C4H7KO6 (Cc): theory against experiment

Volume. Calculations give 9.59 Å³/atom with r2SCAN+rVV10. Measurements give 9.98 Å³/atom (291 K, diffraction).